First-principles data

With PBEsol, we obtain for AuAgCl6 (space group R-3, #148) (-1% (0001) biaxial strain) (remark: without LO-TO splitting) a highest Γ-point phonon frequency of 308 cm-1.

Calculations on Sc4GaPS2 (space group P2/m, #10) with PET-OMat-S (machine-learned potential) (remark: without LO-TO splitting) yield a highest Γ-point phonon frequency of 328 cm-1.

With HSE06, we obtain for MgNiGa (space group I4mm, #107) (remark: without LO-TO splitting) a highest Γ-point phonon frequency of 306 cm-1.

With HSE06, we obtain for MgHg2Zn2Te5 (space group I-4m2, #119) (remark: without LO-TO splitting) a highest Γ-point phonon frequency of 280 cm-1.

Calculations on CuAl (space group Pm-3m, #221) (+2.4% (001) biaxial strain) with BEEF-vdW (remark: without LO-TO splitting) yield a highest Γ-point phonon frequency of 248 cm-1.

Calculations on InGa5As6 (space group P3m1, #156) with MACE-MPA-0+D3(BJ) (machine-learned potential) (remark: without LO-TO splitting) yield a highest Γ-point phonon frequency of 263 cm-1.

Calculations on FeSi (space group Pm-3m, #221) (P = 6 GPa) with r2SCAN (remark: without LO-TO splitting) yield a highest Γ-point phonon frequency of 359 cm-1. Measurements on FeSi (cubic B20, P213) at ambient pressure find a highest zone-centre phonon of 454 cm⁻¹ (single crystal, 4 K, far-infrared reflectivity).

With PBEsol, we obtain for HfTiHg (space group P4/nmm) (on the lattice of HfTiAg) (remark: without LO-TO splitting) a highest Γ-point phonon frequency of 263 cm-1.

Calculations on Cr3N2 (space group R-3m, #166) (uniaxially strained by -0.8% along [1-100]) with PBEsol (remark: without LO-TO splitting) yield a highest Γ-point phonon frequency of 656 cm-1.

With HSE06, we obtain for HfZrGa (space group P63/mmc) (remark: without LO-TO splitting) a highest Γ-point phonon frequency of 196 cm-1.

Calculations on SnSi3 (space group Cm) with GFN1-xTB (tight binding) (remark: without LO-TO splitting) yield a highest Γ-point phonon frequency of 477 cm-1.

With HISS, we obtain for V5Mo (space group P-3m1, #164) (+2.4% (0001) biaxial strain) (remark: doubtful: it relaxed to a cell whose proportions differ from the given one's by over 8%; without LO-TO splitting) a highest Γ-point phonon frequency of 315 cm-1.

Calculations on ScCuPtSn (space group F-43m, #216) with PET-MAD-S 1.6 (machine-learned potential) (remark: without LO-TO splitting) yield a highest Γ-point phonon frequency of 212 cm-1.

With MACE-MPA-0 (machine-learned potential), we obtain for Sr2PdZn (space group R3m) (remark: without LO-TO splitting) a highest Γ-point phonon frequency of 170 cm-1.

With PBEsol, we obtain for ordered ScTe0.5S0.5 (space group R3m, #160) (+2% (11-20) biaxial strain) (remark: without LO-TO splitting) a highest Γ-point phonon frequency of 340 cm-1.

With r2SCAN, we obtain for Li2BeSiTe4 (space group I-4, #82) (P = 6 GPa) (remark: without LO-TO splitting) a highest Γ-point phonon frequency of 510 cm-1.